Relaxed structures from a DFT study of Er on Ga's site in GaP (F-43m)

They can include metastable forms and reference structures, such as a clean host or a free molecule. Learned potentials proposed many of the starting structures, and made any amorphous part.

A periodic cell (ErGa26P27), relaxed in r2SCAN with forces of up to 0.16 eV/Å left:
54
Lattice="-8.178 0 8.178 0 8.178 8.178 -8.178 8.178 0" pbc="T T T"
Ga -5.458 2.744 2.721
Ga -2.771 0.022 2.759
Ga -8.189 5.41 2.783
P -4.094 4.105 4.085
P -6.823 6.831 4.082
P -9.548 9.554 4.081
Ga -5.418 0.023 5.406
Ga -2.731 2.74 5.445
Ga -5.458 5.472 5.446
Ga -8.187 8.195 5.447
Ga -8.178 2.74 5.452
Ga -10.901 5.464 5.456
Ga -5.455 10.91 5.454
P -6.812 4.105 6.81
P -9.54 6.829 6.817
P -4.093 6.823 6.817
P -6.822 9.55 6.817
P -12.273 9.556 6.807
P -9.547 12.285 6.809
Ga -10.903 2.74 8.18
Ga -5.439 2.759 8.169
Ga -13.573 5.409 8.168
Ga -2.786 5.415 8.176
Ga -8.179 5.462 8.177
Ga -10.909 8.194 8.17
Ga -5.454 8.191 8.179
Ga -8.184 10.921 8.171
Er -8.117 16.167 8.235
P -9.546 4.105 9.544
P -12.273 6.829 9.534
P -6.818 6.828 9.539
P -9.539 9.55 9.534
P -4.093 9.557 9.541
P -12.285 12.252 9.544
P -6.821 12.285 9.536
P -14.89 9.673 9.64
P -9.737 14.822 9.723
Ga -8.185 2.756 10.914
Ga -10.909 5.471 10.9
Ga -5.458 5.462 10.897
Ga -13.599 8.209 10.934
Ga -8.178 8.191 10.903
Ga -10.902 10.909 10.901
P -14.989 12.25 12.247
P -9.538 6.822 12.265
P -12.251 9.555 12.284
P -6.816 9.556 12.264
P -9.548 12.244 12.295
P -12.267 15 12.266
Ga -8.178 5.413 13.57
Ga -10.906 8.196 13.629
P -14.807 14.82 14.796
P -9.588 9.615 14.948
P -12.237 12.243 14.988

A periodic cell (ErGa26P27, charge +2), relaxed in r2SCAN with forces of up to 0.13 eV/Å left:
54
Lattice="-8.178 0 8.178 0 8.178 8.178 -8.178 8.178 0" pbc="T T T"
Ga -5.474 2.879 2.705
Ga -2.842 0.245 2.837
Ga -8.225 5.458 2.878
P -4.088 4.18 4.089
P -6.827 6.848 4.127
P -9.538 9.624 4.156
Ga -5.337 0.248 5.34
Ga -8.185 2.657 5.527
Ga -2.702 2.883 5.474
Ga -10.866 5.444 5.492
Ga -5.483 5.471 5.481
Ga -8.187 8.216 5.482
P -6.827 4.066 6.827
P -9.528 6.828 6.828
P -4.129 6.851 6.823
P -12.196 9.628 6.82
P -6.83 9.597 6.828
P -9.495 12.437 6.862
Ga -13.478 5.459 8.133
Ga -10.83 2.658 8.171
Ga -5.52 2.665 8.185
Ga -8.178 5.444 8.178
Ga -2.877 5.464 8.223
Ga -10.872 8.217 8.171
Ga -5.486 8.217 8.183
Ga -8.179 10.984 8.176
Er -8.168 15.572 8.187
P -9.528 4.065 9.529
P -12.227 6.849 9.531
P -6.827 6.828 9.529
P -15.053 9.407 9.477
P -9.527 9.598 9.527
P -4.159 9.626 9.535
P -6.86 12.432 9.496
P -12.336 12.187 9.554
P -9.954 14.84 9.955
Ga -8.171 2.662 10.833
Ga -5.49 5.447 10.864
Ga -10.873 5.47 10.874
Ga -13.636 8.195 10.897
Ga -8.172 8.217 10.871
Ga -10.919 10.898 10.921
P -9.531 6.852 12.228
P -6.819 9.624 12.2
P -14.981 12.186 12.196
P -12.266 9.509 12.267
P -9.55 12.184 12.341
P -12.266 14.938 12.27
Ga -8.132 5.462 13.478
Ga -10.895 8.197 13.639
Ga -13.614 10.897 13.613
P -14.578 14.84 14.579
P -12.196 12.184 14.983
P -9.472 9.396 15.065

A periodic cell (ErGa26P27, charge -2), relaxed in r2SCAN with forces of up to 0.14 eV/Å left:
54
Lattice="-8.178 0 8.178 0 8.178 8.178 -8.178 8.178 0" pbc="T T T"
Ga -2.754 2.749 0.004
Ga -8.186 10.936 2.768
P -4.09 4.093 4.086
P -6.818 6.819 4.079
P -9.545 9.538 4.073
Ga -5.453 5.452 5.449
Ga -8.18 8.171 5.443
Ga -10.917 10.87 5.438
Ga -8.185 13.59 5.445
P -6.811 4.103 6.81
P -9.542 6.823 6.814
P -4.082 6.816 6.815
P -12.281 9.54 6.809
P -6.814 9.544 6.812
P -9.552 12.249 6.802
Er -8.153 0.09 8.205
Ga -5.416 2.753 8.168
Ga -8.179 5.446 8.177
Ga -10.913 8.172 8.176
Ga -5.446 8.172 8.177
Ga -8.179 10.898 8.176
Ga -10.918 13.582 8.168
Ga -5.435 13.58 8.181
P -9.544 4.103 9.547
P -12.274 6.818 9.538
P -6.815 6.822 9.542
P -9.543 9.545 9.542
P -4.077 9.543 9.542
P -12.269 12.282 9.538
P -6.809 12.255 9.548
P -9.624 14.857 9.614
P -14.83 9.743 9.709
Ga -10.905 5.454 10.903
Ga -13.603 8.181 10.93
Ga -8.178 8.173 10.91
Ga -10.908 10.905 10.905
Ga -5.446 10.876 10.911
Ga -13.63 13.623 10.904
Ga -8.177 13.586 10.914
Ga -10.906 16.318 10.898
P -9.538 6.817 12.276
P -12.262 9.547 12.273
P -6.814 9.542 12.281
P -14.995 12.287 12.271
P -9.542 12.282 12.271
P -12.266 15.007 12.267
Ga -10.921 8.182 13.613
Ga -13.628 10.907 13.628
Ga -8.176 10.93 13.597
Ga -10.904 13.623 13.629
Ga -13.634 16.317 13.629
P -9.677 9.712 14.853
P -14.913 14.859 14.919
P -12.256 12.278 14.992

A periodic cell (ErGa26P27, charge +1, atomic moments summing to 0.7 μB), relaxed in r2SCAN with forces of up to 0.24 eV/Å left:
54
Lattice="-8.178 0 8.178 0 8.178 8.178 -8.178 8.178 0" pbc="T T T"
Ga -5.465 2.799 2.714
Ga -2.809 0.124 2.8
Ga -8.199 5.423 2.825
P -4.095 4.136 4.082
P -6.83 6.839 4.102
P -9.545 9.589 4.113
Ga -5.377 0.123 5.371
Ga -8.175 2.701 5.493
Ga -2.724 2.803 5.452
Ga -10.889 5.466 5.468
Ga -5.469 5.472 5.455
Ga -8.192 8.207 5.46
P -6.819 4.098 6.818
P -9.536 6.831 6.819
P -4.117 6.836 6.819
P -12.24 9.59 6.81
P -6.825 9.57 6.816
P -9.53 12.338 6.824
Ga -10.865 2.702 8.182
Ga -5.466 2.732 8.171
Ga -13.532 5.425 8.16
Ga -2.826 5.433 8.177
Ga -8.18 5.462 8.177
Ga -10.894 8.208 8.164
Ga -5.471 8.206 8.181
Ga -8.187 10.94 8.169
Er -8.107 15.876 8.251
P -9.537 4.097 9.537
P -12.25 6.839 9.527
P -6.823 6.832 9.533
P -9.539 9.57 9.532
P -4.123 9.585 9.537
P -6.839 12.336 9.518
P -14.96 9.576 9.569
P -12.308 12.23 9.554
P -9.859 14.8 9.842
Ga -8.181 2.73 10.887
Ga -10.898 5.471 10.888
Ga -5.47 5.472 10.885
Ga -13.613 8.202 10.918
Ga -8.175 8.205 10.886
Ga -10.909 10.909 10.911
P -9.536 6.837 12.241
P -6.818 9.584 12.235
P -14.979 12.23 12.226
P -12.257 9.539 12.277
P -9.55 12.215 12.324
P -12.266 14.986 12.268
Ga -8.175 5.434 13.529
Ga -10.902 8.191 13.634
Ga -13.624 10.91 13.625
P -14.692 14.803 14.678
P -9.521 9.501 15.017
P -12.211 12.216 14.985

A periodic cell (ErGa63P64), relaxed in r2SCAN:
128
Lattice="-10.904 0 10.904 0 10.904 10.904 -10.904 10.904 0" pbc="T T T"
Ga -2.753 2.75 0.001
Ga -5.443 5.44 0.006
Ga -2.72 5.447 2.725
Ga -5.449 8.174 2.726
Ga -13.673 10.9 2.774
Ga -10.898 13.665 2.767
P -4.087 4.086 4.089
P -6.814 6.81 4.088
P -9.537 9.535 4.09
P -12.265 12.263 4.093
Ga -10.897 5.44 5.46
Ga -5.45 5.449 5.453
Ga -13.626 8.17 5.459
Ga -8.177 8.173 5.453
Ga -2.723 8.176 5.454
Ga -16.353 10.899 5.454
Ga -10.902 10.898 5.453
Ga -5.445 10.894 5.458
Ga -13.629 13.626 5.453
Ga -8.174 13.623 5.458
Ga -10.906 16.348 5.451
P -6.814 4.086 6.816
P -9.536 6.809 6.818
P -4.087 6.812 6.816
P -12.263 9.535 6.818
P -6.815 9.534 6.818
P -14.99 12.263 6.817
P -9.54 12.259 6.816
P -12.266 14.985 6.818
Ga -19.034 10.9 8.134
Ga -2.754 10.902 8.149
Ga -10.899 19.03 8.132
Ga -10.902 2.75 8.15
Ga -13.627 5.448 8.179
Ga -8.178 5.447 8.182
Ga -16.348 8.17 8.18
Ga -10.902 8.172 8.18
Ga -5.449 8.176 8.18
Ga -13.627 10.899 8.18
Ga -8.176 10.9 8.18
Ga -16.354 13.626 8.177
Ga -10.901 13.624 8.179
Ga -5.451 13.623 8.18
Ga -8.176 16.345 8.182
Ga -13.629 16.35 8.178
P -9.538 4.084 9.545
P -12.265 6.808 9.543
P -6.812 6.811 9.54
P -14.989 9.535 9.544
P -9.539 9.536 9.542
P -4.087 9.534 9.545
P -17.714 12.262 9.542
P -12.265 12.262 9.542
P -6.813 12.261 9.544
P -14.989 14.985 9.54
P -9.541 14.986 9.545
P -12.266 17.711 9.541
Ga -10.9 5.45 10.907
Ga -13.627 8.172 10.906
Ga -8.176 8.173 10.903
Ga -16.354 10.897 10.905
Ga -10.902 10.9 10.905
Ga -5.452 10.897 10.906
Ga -13.628 13.624 10.906
Ga -8.176 13.626 10.906
Ga -19.04 13.665 10.908
Ga -16.355 16.348 10.901
Ga -10.902 16.353 10.906
Ga -13.674 19.03 10.907
Ga -8.127 19.03 10.901
Er -10.882 21.732 10.924
P -12.262 4.084 12.268
P -14.989 6.809 12.271
P -9.536 6.811 12.27
P -17.717 9.535 12.27
P -12.265 9.536 12.268
P -6.815 9.534 12.269
P -14.991 12.259 12.267
P -9.539 12.263 12.268
P -4.088 12.259 12.269
P -17.695 15.007 12.274
P -12.262 14.986 12.265
P -6.812 14.985 12.272
P -15.015 17.685 12.273
P -9.537 17.714 12.269
P -20.314 12.399 12.396
P -12.425 20.286 12.426
Ga -10.903 8.172 13.631
Ga -13.627 10.9 13.631
Ga -8.176 10.901 13.631
Ga -16.349 13.623 13.633
Ga -10.901 13.625 13.632
Ga -5.449 13.623 13.631
Ga -13.625 16.345 13.631
Ga -8.176 16.35 13.631
Ga -19.077 16.356 13.634
Ga -16.359 19.075 13.631
Ga -19.039 10.908 13.672
Ga -10.906 19.03 13.679
P -12.267 6.81 14.995
P -14.989 9.534 14.993
P -9.538 9.534 14.991
P -17.691 12.264 15.019
P -12.263 12.26 14.994
P -6.812 12.262 14.995
P -20.436 15.006 15.016
P -14.988 14.985 14.995
P -9.535 14.985 14.995
P -17.713 17.711 14.998
P -12.267 17.684 15.023
P -15.012 20.432 15.018
Ga -10.9 10.897 16.354
Ga -13.627 13.623 16.355
Ga -8.176 13.623 16.358
Ga -16.352 16.347 16.359
Ga -19.08 19.075 16.352
P -12.262 9.534 17.72
P -15.005 12.263 17.706
P -9.538 12.259 17.719
P -17.716 14.986 17.723
P -12.266 14.999 17.707
P -20.437 17.685 17.696
P -14.99 17.71 17.721
P -17.693 20.433 17.698
P -12.374 12.375 20.337
P -20.284 20.286 20.287
P -15.003 14.999 20.445
P -17.688 17.684 20.444

A periodic cell (ErGa63P64, charge +1, atomic moments summing to 0.6 μB), relaxed in r2SCAN:
128
Lattice="-10.904 0 10.904 0 10.904 10.904 -10.904 10.904 0" pbc="T T T"
Ga -5.443 5.437 0.007
Ga -2.727 5.447 2.726
Ga -5.452 8.172 2.727
Ga -8.14 10.902 2.765
Ga -10.901 13.659 2.76
P -4.09 4.078 4.089
P -6.817 6.802 4.088
P -9.543 9.528 4.094
P -12.268 12.258 4.09
Ga -0.007 5.439 5.446
Ga -10.898 5.436 5.462
Ga -5.453 5.445 5.452
Ga -8.178 8.172 5.453
Ga -2.727 8.172 5.45
Ga -10.907 10.899 5.454
Ga -5.451 10.891 5.455
Ga -13.632 13.624 5.452
Ga -8.176 13.621 5.456
P -6.816 4.078 6.815
P -9.539 6.804 6.817
P -4.09 6.803 6.815
P -12.267 9.527 6.817
P -6.817 9.528 6.817
P -14.994 12.258 6.816
P -9.543 12.256 6.817
P -12.271 14.979 6.816
Ga -2.758 10.899 8.147
Ga -10.901 19.027 8.128
Ga -8.179 5.446 8.178
Ga -10.903 8.171 8.18
Ga -5.455 8.171 8.178
Ga -13.633 10.896 8.176
Ga -8.179 10.9 8.178
Ga -16.357 13.624 8.177
Ga -10.909 13.623 8.179
Ga -5.454 13.619 8.178
Ga -13.631 16.349 8.178
Ga -8.176 16.346 8.178
P -9.54 4.078 9.539
P -12.267 6.802 9.542
P -6.818 6.804 9.539
P -14.992 9.527 9.543
P -9.541 9.53 9.541
P -4.094 9.526 9.541
P -12.27 12.25 9.54
P -17.719 12.258 9.541
P -6.818 12.255 9.543
P -14.993 14.979 9.539
P -9.541 14.978 9.539
P -12.268 17.706 9.541
Ga -10.905 5.443 10.905
Ga -5.46 5.439 10.898
Ga -13.629 8.17 10.906
Ga -8.18 8.171 10.903
Ga -16.355 10.899 10.902
Ga -10.905 10.896 10.904
Ga -5.454 10.898 10.905
Ga -13.63 13.623 10.901
Ga -8.181 13.622 10.907
Ga -19.05 13.659 10.907
Ga -2.754 13.651 10.901
Ga -10.906 16.345 10.903
Ga -13.682 19.026 10.907
Ga -8.13 19.027 10.901
Er -10.887 21.718 10.924
P -12.27 4.078 12.27
P -14.992 6.805 12.27
P -9.543 6.802 12.266
P -17.716 9.528 12.266
P -12.268 9.53 12.268
P -6.817 9.527 12.266
P -9.54 12.249 12.269
P -14.992 12.256 12.266
P -4.093 12.258 12.268
P -17.7 14.997 12.272
P -12.27 14.978 12.269
P -6.817 14.979 12.269
P -15.023 17.675 12.271
P -9.544 17.704 12.266
P -20.32 12.386 12.393
P -12.438 20.277 12.434
Ga -10.907 8.17 13.629
Ga -13.631 10.899 13.63
Ga -8.177 10.895 13.632
Ga -16.354 13.621 13.634
Ga -10.903 13.622 13.628
Ga -5.454 13.624 13.631
Ga -13.632 16.346 13.634
Ga -8.18 16.348 13.629
Ga -19.084 16.351 13.629
Ga -16.363 19.071 13.63
Ga -2.779 10.901 13.681
Ga -10.909 19.026 13.681
P -12.27 6.804 14.992
P -14.992 9.528 14.992
P -9.543 9.527 14.992
P -17.697 12.254 15.016
P -12.267 12.255 14.992
P -6.818 12.258 14.992
P -20.441 14.997 15.013
P -14.993 14.977 14.995
P -9.541 14.978 14.992
P -17.72 17.702 14.994
P -12.269 17.674 15.026
P -15.019 20.424 15.019
Ga -10.904 10.898 16.355
Ga -5.454 10.903 16.356
Ga -13.632 13.62 16.356
Ga -8.179 13.624 16.356
Ga -16.357 16.346 16.357
Ga -19.083 19.072 16.35
Ga -13.631 19.071 16.362
P -12.267 9.527 17.716
P -15.011 12.252 17.703
P -9.543 12.257 17.717
P -17.718 14.977 17.721
P -12.27 14.991 17.706
P -20.442 17.675 17.69
P -14.993 17.701 17.72
P -17.694 20.423 17.694
Ga -8.129 10.901 19.031
Ga -10.91 13.65 19.057
Ga -13.629 16.348 19.084
Ga -16.351 19.071 19.083
P -12.378 12.364 20.338
P -20.28 20.278 20.277
P -15.008 14.992 20.443
P -17.688 17.675 20.445

A periodic cell (ErGa26P27, charge +1, net moment 1 μB), relaxed in HSE06:
54
Lattice="-8.178 0 8.178 0 8.178 8.178 -8.178 8.178 0" pbc="T T T"
Ga -5.468 2.799 2.712
Ga -2.804 0.137 2.796
Ga -8.189 5.418 2.829
P -4.093 4.129 4.085
P -6.821 6.845 4.096
P -9.536 9.591 4.115
Ga -5.38 0.137 5.375
Ga -8.179 2.701 5.496
Ga -2.718 2.797 5.457
Ga -10.888 5.466 5.468
Ga -5.465 5.472 5.454
Ga -8.186 8.202 5.461
P -6.819 4.099 6.814
P -9.536 6.831 6.82
P -4.108 6.843 6.811
P -12.237 9.592 6.819
P -6.823 9.568 6.817
P -9.525 12.335 6.83
Ga -10.862 2.703 8.18
Ga -5.477 2.727 8.172
Ga -13.527 5.419 8.169
Ga -2.827 5.429 8.172
Ga -8.18 5.459 8.176
Ga -10.894 8.203 8.17
Ga -5.469 8.2 8.178
Ga -8.183 10.935 8.173
Er -8.129 15.866 8.229
P -9.541 4.099 9.538
P -12.258 6.845 9.536
P -6.822 6.83 9.533
P -14.98 9.559 9.549
P -9.538 9.568 9.534
P -4.126 9.591 9.531
P -6.84 12.338 9.516
P -12.31 12.231 9.552
P -9.861 14.796 9.85
Ga -8.18 2.725 10.876
Ga -10.9 5.472 10.892
Ga -5.468 5.471 10.887
Ga -13.619 8.216 10.914
Ga -8.177 8.199 10.888
Ga -10.908 10.908 10.909
P -6.825 9.589 12.232
P -14.982 12.23 12.223
P -9.543 6.843 12.25
P -12.256 9.542 12.277
P -9.55 12.217 12.324
P -12.266 14.991 12.268
Ga -8.179 5.428 13.529
Ga -10.895 8.208 13.64
Ga -13.625 10.908 13.626
P -14.684 14.798 14.676
P -9.512 9.506 15.027
P -12.212 12.218 14.984

A periodic cell (ErGa26P27), relaxed in HSE06 with forces of up to 0.19 eV/Å left:
54
Lattice="-8.178 0 8.178 0 8.178 8.178 -8.178 8.178 0" pbc="T T T"
Ga -5.459 2.743 2.721
Ga -2.768 0.027 2.76
Ga -8.184 5.418 2.776
P -4.094 4.108 4.083
P -6.818 6.829 4.086
P -9.544 9.555 4.09
Ga -5.418 0.027 5.41
Ga -2.73 2.744 5.447
Ga -8.177 2.733 5.457
Ga -10.905 5.454 5.451
Ga -5.458 5.469 5.452
Ga -8.184 8.19 5.451
P -6.818 4.105 6.813
P -9.547 6.822 6.809
P -4.092 6.83 6.813
P -12.264 9.554 6.811
P -6.814 9.552 6.809
P -9.539 12.275 6.815
Ga -10.901 2.734 8.181
Ga -5.441 2.755 8.167
Ga -13.579 5.417 8.174
Ga -2.779 5.419 8.166
Ga -8.181 5.467 8.176
Ga -10.904 8.19 8.172
Ga -5.457 8.189 8.178
Ga -8.182 10.907 8.176
Er -8.132 16.183 8.222
P -9.542 4.104 9.539
P -12.269 6.83 9.539
P -6.812 6.82 9.543
P -9.548 9.551 9.544
P -4.097 9.555 9.539
P -12.279 12.255 9.536
P -6.823 12.282 9.533
P -14.899 9.667 9.632
P -9.73 14.834 9.711
Ga -8.186 2.754 10.914
Ga -10.902 5.469 10.899
Ga -5.454 5.455 10.902
Ga -13.608 8.205 10.926
Ga -8.178 8.188 10.899
Ga -10.906 10.913 10.909
P -9.543 6.831 12.265
P -12.255 9.542 12.277
P -6.818 9.554 12.26
P -9.533 12.247 12.292
P -14.997 12.254 12.255
P -12.267 15.003 12.266
Ga -8.188 5.419 13.576
Ga -10.904 8.202 13.631
Ga -13.625 10.911 13.628
P -14.819 14.831 14.805
P -9.586 9.612 14.952
P -12.243 12.246 15.001

A periodic cell (ErGa26P27, charge +2), relaxed in HSE06 with forces of up to 0.11 eV/Å left:
54
Lattice="-8.178 0 8.178 0 8.178 8.178 -8.178 8.178 0" pbc="T T T"
Ga -5.482 2.884 2.696
Ga -2.847 0.265 2.842
Ga -8.22 5.449 2.884
P -4.088 4.163 4.09
P -6.822 6.854 4.123
P -9.531 9.631 4.166
Ga -5.332 0.267 5.335
Ga -8.179 2.659 5.529
Ga -2.694 2.885 5.483
Ga -10.861 5.449 5.496
Ga -5.475 5.469 5.473
Ga -8.185 8.211 5.483
P -6.822 4.076 6.822
P -9.524 6.829 6.832
P -4.127 6.855 6.82
P -12.187 9.633 6.827
P -6.829 9.593 6.826
P -9.484 12.436 6.869
Ga -13.473 5.449 8.139
Ga -10.829 2.661 8.178
Ga -5.524 2.667 8.179
Ga -8.178 5.441 8.178
Ga -2.88 5.457 8.217
Ga -10.871 8.212 8.173
Ga -5.487 8.212 8.181
Ga -8.179 10.972 8.177
Er -8.168 15.551 8.187
P -9.533 4.076 9.534
P -6.831 6.829 9.524
P -12.231 6.853 9.535
P -15.064 9.409 9.465
P -9.528 9.593 9.529
P -4.17 9.632 9.529
P -6.869 12.433 9.488
P -12.34 12.186 9.557
P -9.977 14.828 9.979
Ga -8.176 2.663 10.829
Ga -5.496 5.45 10.86
Ga -10.882 5.469 10.882
Ga -13.639 8.204 10.893
Ga -8.173 8.211 10.87
Ga -10.918 10.895 10.918
P -9.535 6.856 12.231
P -6.825 9.63 12.188
P -14.977 12.184 12.192
P -12.265 9.515 12.27
P -9.557 12.182 12.345
P -12.267 14.932 12.268
Ga -8.135 5.456 13.474
Ga -10.89 8.203 13.645
Ga -13.617 10.895 13.616
P -14.553 14.828 14.557
P -12.19 12.183 14.976
P -9.462 9.402 15.076

A periodic cell (ErGa26P27, charge -2), relaxed in HSE06:
54
Lattice="-8.178 0 8.178 0 8.178 8.178 -8.178 8.178 0" pbc="T T T"
Ga -2.754 2.749 0.004
Ga -8.186 10.936 2.768
P -4.09 4.093 4.086
P -6.818 6.819 4.079
P -9.545 9.538 4.073
Ga -5.453 5.452 5.449
Ga -8.18 8.171 5.443
Ga -10.917 10.87 5.438
Ga -8.185 13.59 5.445
P -6.811 4.103 6.81
P -9.542 6.823 6.814
P -4.082 6.816 6.815
P -12.281 9.54 6.809
P -6.814 9.544 6.812
P -9.552 12.249 6.802
Er -8.153 0.09 8.205
Ga -5.416 2.753 8.168
Ga -8.179 5.446 8.177
Ga -10.913 8.172 8.176
Ga -5.446 8.172 8.177
Ga -8.179 10.898 8.176
Ga -10.918 13.582 8.168
Ga -5.435 13.58 8.181
P -9.544 4.103 9.547
P -12.274 6.818 9.538
P -6.815 6.822 9.542
P -9.543 9.545 9.542
P -4.077 9.543 9.542
P -12.269 12.282 9.538
P -6.809 12.255 9.548
P -9.624 14.857 9.614
P -14.83 9.743 9.709
Ga -10.905 5.454 10.903
Ga -13.603 8.181 10.93
Ga -8.178 8.173 10.91
Ga -10.908 10.905 10.905
Ga -5.446 10.876 10.911
Ga -13.63 13.623 10.904
Ga -8.177 13.586 10.914
Ga -10.906 16.318 10.898
P -9.538 6.817 12.276
P -12.262 9.547 12.273
P -6.814 9.542 12.281
P -14.995 12.287 12.271
P -9.542 12.282 12.271
P -12.266 15.007 12.267
Ga -10.921 8.182 13.613
Ga -13.628 10.907 13.628
Ga -8.176 10.93 13.597
Ga -10.904 13.623 13.629
Ga -13.634 16.317 13.629
P -9.677 9.712 14.853
P -14.913 14.859 14.919
P -12.256 12.278 14.992

A periodic cell (ErGa26P27, charge +1, net moment 1 μB), relaxed in DD-RSH-CAM:
54
Lattice="-8.178 0 8.178 0 8.178 8.178 -8.178 8.178 0" pbc="T T T"
Ga -5.473 2.807 2.707
Ga -2.809 0.152 2.8
Ga -8.19 5.415 2.838
P -4.093 4.13 4.085
P -6.82 6.85 4.094
P -9.532 9.597 4.12
Ga -5.376 0.152 5.37
Ga -8.179 2.694 5.505
Ga -2.714 2.804 5.461
Ga -10.889 5.468 5.468
Ga -5.465 5.473 5.452
Ga -8.185 8.202 5.462
P -6.819 4.101 6.812
P -9.535 6.832 6.821
P -4.108 6.847 6.808
P -12.232 9.599 6.823
P -6.823 9.57 6.817
P -9.52 12.346 6.834
Ga -10.854 2.696 8.179
Ga -5.484 2.722 8.172
Ga -13.519 5.416 8.168
Ga -2.833 5.428 8.172
Ga -8.18 5.458 8.176
Ga -10.893 8.202 8.171
Ga -5.47 8.199 8.178
Ga -8.183 10.936 8.173
Er -8.127 15.814 8.231
P -9.542 4.102 9.538
P -12.259 6.849 9.537
P -6.823 6.83 9.533
P -14.999 9.542 9.53
P -9.538 9.57 9.534
P -4.132 9.598 9.527
P -6.846 12.35 9.511
P -12.315 12.228 9.553
P -9.876 14.79 9.867
Ga -8.18 2.72 10.868
Ga -10.901 5.474 10.892
Ga -5.467 5.473 10.888
Ga -13.623 8.221 10.909
Ga -8.177 8.199 10.887
Ga -10.908 10.908 10.909
P -6.829 9.597 12.227
P -14.981 12.227 12.217
P -9.545 6.847 12.251
P -12.255 9.543 12.278
P -9.552 12.212 12.331
P -12.266 14.995 12.268
Ga -8.18 5.428 13.523
Ga -10.889 8.213 13.646
Ga -13.625 10.908 13.625
P -14.667 14.793 14.661
P -9.492 9.487 15.048
P -12.205 12.213 14.982

A periodic cell (ErGa26P27), relaxed in DD-RSH-CAM with forces of up to 0.20 eV/Å left:
54
Lattice="-8.178 0 8.178 0 8.178 8.178 -8.178 8.178 0" pbc="T T T"
Ga -5.46 2.744 2.72
Ga -2.768 0.031 2.76
Ga -8.184 5.417 2.777
P -4.094 4.108 4.083
P -6.818 6.831 4.084
P -9.543 9.556 4.091
Ga -5.418 0.031 5.409
Ga -2.729 2.744 5.447
Ga -8.176 2.731 5.46
Ga -10.905 5.454 5.451
Ga -5.458 5.47 5.451
Ga -8.184 8.189 5.451
P -6.818 4.107 6.812
P -9.546 6.822 6.809
P -4.092 6.832 6.811
P -12.263 9.555 6.811
P -6.814 9.552 6.809
P -9.538 12.277 6.816
Ga -10.897 2.731 8.182
Ga -5.443 2.754 8.165
Ga -13.577 5.416 8.174
Ga -2.781 5.418 8.165
Ga -8.181 5.467 8.176
Ga -10.905 8.189 8.173
Ga -5.457 8.188 8.178
Ga -8.182 10.907 8.176
Er -8.129 16.171 8.225
P -9.544 4.106 9.539
P -12.271 6.831 9.539
P -6.813 6.821 9.542
P -9.547 9.551 9.543
P -4.099 9.557 9.538
P -12.281 12.254 9.536
P -6.824 12.285 9.532
P -14.902 9.665 9.628
P -9.733 14.832 9.714
Ga -8.188 2.753 10.912
Ga -10.904 5.47 10.899
Ga -5.454 5.455 10.902
Ga -13.608 8.207 10.926
Ga -8.178 8.187 10.899
Ga -10.905 10.912 10.908
P -9.545 6.832 12.265
P -12.254 9.543 12.278
P -6.82 9.556 12.259
P -9.534 12.245 12.294
P -14.997 12.253 12.253
P -12.267 15.004 12.266
Ga -8.189 5.419 13.574
Ga -10.901 8.203 13.634
Ga -13.625 10.911 13.628
P -14.816 14.83 14.801
P -9.577 9.605 14.96
P -12.24 12.244 15

A periodic cell (ErGa26P27, charge +2), relaxed in DD-RSH-CAM:
54
Lattice="-8.178 0 8.178 0 8.178 8.178 -8.178 8.178 0" pbc="T T T"
Ga -5.499 2.938 2.68
Ga -2.868 0.336 2.863
Ga -8.238 5.456 2.921
P -4.088 4.19 4.09
P -6.822 6.863 4.128
P -9.53 9.66 4.192
Ga -5.311 0.336 5.315
Ga -2.675 2.941 5.501
Ga -10.848 5.417 5.509
Ga -5.485 5.47 5.483
Ga -8.188 8.21 5.488
P -6.827 4.062 6.826
P -9.526 6.827 6.832
P -4.133 6.864 6.82
P -6.835 9.603 6.828
P -12.16 9.662 6.829
P -9.459 12.512 6.894
Ga -13.436 5.456 8.121
Ga -8.179 5.432 8.177
Ga -2.916 5.464 8.239
Ga -10.866 8.211 8.171
Ga -5.494 8.211 8.183
Ga -13.726 10.809 8.184
Ga -8.179 10.982 8.177
Er -8.172 15.398 8.184
P -15.107 9.339 9.423
P -9.529 4.062 9.53
P -6.831 6.826 9.524
P -12.224 6.862 9.535
P -9.524 9.604 9.525
P -4.197 9.66 9.526
P -12.353 12.161 9.55
P -6.893 12.506 9.465
P -10.026 14.855 10.031
Ga -5.509 5.418 10.846
Ga -16.349 10.806 10.805
Ga -10.871 5.47 10.873
Ga -13.646 8.205 10.886
Ga -8.17 8.21 10.864
Ga -10.92 10.888 10.92
P -9.534 6.865 12.226
P -6.827 9.657 12.162
P -14.985 12.16 12.179
P -12.264 9.512 12.27
P -12.267 14.89 12.268
P -9.549 12.158 12.357
Ga -8.113 5.464 13.438
Ga -13.614 10.889 13.613
Ga -10.883 8.204 13.653
Ga -8.184 10.802 13.729
P -14.502 14.856 14.508
P -12.178 12.159 14.984
P -9.42 9.336 15.118
Ga -10.806 10.805 16.352
